Fe₂O(PO₄) (C2/c, #15) / r2SCAN+U / largest atomic moment: 3.93 μB / magnetisation: 0.00 T / lead of parallel spins over the best other order: -57.9 meV per magnetic atom; vs observed: Fe2O(PO4) (Pnma): ordered moment = 4.22 μB (for Fe, the larger of two iron sites, at 12.1 K)
Tl2MgSnSe4 (I-42m) / r2SCAN+rVV10 / volume: 28 Å³/atom
KAs₄O₆I (P6/mmm, #191) / DFT (PBE) / volume: 20 Å³/atom; vs observed: volume = 18.35 Å³/atom (diffraction)
Be₆AsP₃ (P4₂/nmc, #137) / r2SCAN+rVV10 / net magnetic moment: 0.0 μB/atom